Simulation summary

Formula; Symmetry; System; Method; Remark; Result; experiment
Cd3 In1; Pm-3m, No. 221; -; RPBE; the lattice has imaginary phonons at 295 K in one or more functionals; unit cell dimension a 4.680 Å; -
B1 C2 Sc2; I4/mmm, No. 139; -; r²SCAN; -; "unit cell dimension a 3.333 Å; c 10.658 Å"; a = 3.326, c = 10.674 Å (diffraction)
the 180° domain wall on (10-10) in wurtzite Zn0.750Mg0.250O; -; the zigzag inversion boundary IDB*, one random arrangement of 216 sites; r2SCAN+rVV10; -; "unit-cell edge a of a single domain 3.235 Å; lattice parameter c of a single domain 5.170 Å"; -
wurtzite AlN with Zn on 8.33% of the cation sites and O on 8.33% of the anion sites; -; stress-free, one quasi-random Al44Zn4N44O4 cell; HSE06; not checked against measurements; "a-axis length 3.115 Å; lattice parameter c 4.988 Å"; -
rutile TiO2 with 1 Al for Ti and 1 Ta for Ti in 16 formula units; -; lowest arrangement found, stress-free, space group Fmmm, the ideal rutile cell's axes a ≤ b; PBEsol; not checked against measurements; "unit-cell dimension a 4.591 Å; b 4.591 Å; c 2.941 Å; volume per formula unit 31.00 Å³; maximum deviation of the cell angles from 90° 0.1 degrees"; -
Pca2₁ Hf0.5Zr0.5O2 with Lu on 12.5% and Nb on 12.5% of the cation sites; -; zero pressure, one Hf12Zr12Lu4Nb4O64 SQS; r²SCAN; not checked against measurements; "a-axis length 5.273 Å; lattice parameter b 5.054 Å; lattice parameter c 5.086 Å"; -
rs-MgO (16-f.u. supercell, 4 Mg replaced with Ba); -; stress-free P1 structure, one SQS configuration, axes of the pseudocubic cell with a ≤ b ≤ c; LDA; "not checked against measurements; the rock-salt cell is probably only metastable; the rock-salt cell is partly reconstructed"; "unit-cell dimension a 4.565 Å; b 4.671 Å; c 4.702 Å; volume per formula unit 25.03 Å³; maximum deviation of the cell angles from 90° 2.2 degrees"; -
CuSe; Cmcm; axes a < b < c; r²SCAN; -; "unit cell dimension a 3.930 Å; b 6.998 Å; c 17.149 Å"; -
polar orthorhombic (Pca21) Hf0.5Zr0.5O2 with Al on 6.25% of the cation sites and compensating vacancies on 1.56% of the O sites; -; (001) film at -3% biaxial strain, one quasi-random Hf15Zr15Al2O63 cell; LDA; not checked against measurements; "a-axis length 5.023 Å; lattice parameter b 4.828 Å; lattice parameter c 5.108 Å"; -
AlB2-type HfB2; P6/mmm; -; PBEsol; -; "unit cell dimension a 3.128 Å; c 3.447 Å"; a = 3.142, c = 3.477 Å (AlB2 type)
Lu-doped zinc-blende Ga0.75Sc0.25N (2.08% of cations replaced); -; zero pressure, one Ga35Sc12LuN48 SQS; r2SCAN+rVV10; not checked against measurements; a-axis length 4.596 Å; -
Mg-doped zinc-blende ZnO (41.7% of cations replaced); -; zero pressure, one Zn28Mg20O48 SQS; PBEsol; not checked against measurements; a-axis length 4.555 Å; -
wurtzite GaN with Y on 33.3% of the cation sites; -; (0001) film at -3% biaxial strain, one quasi-random Ga32Y16N48 cell; PBEsol; not checked against measurements; "a-axis length 3.295 Å; lattice parameter c 5.467 Å"; -
sphalerite-structure GaN:(Ca,Hf) with 25 at.% Ca and 25 at.% Hf relative to all cations; -; zero pressure, one Ga24Ca12Hf12N48 SQS; PBEsol; not checked against measurements; a-axis length 4.785 Å; -
sphalerite-structure GaN:(Mg,Nb) with 4.17 at.% Mg and 2.08 at.% Nb relative to all cations; -; zero pressure, one Ga45Mg2NbN48 SQS; r2SCAN+rVV10; not checked against measurements; a-axis length 4.506 Å; -
rutile-type TiO2; -; (100) film strained 50% of the way to the lattice of WO2, space group C2, the ideal rutile cell's axes; PBEsol; not checked against measurements; "unit-cell dimension a 4.567 Å; b 4.742 Å; c 2.854 Å; volume per formula unit 30.90 Å³"; -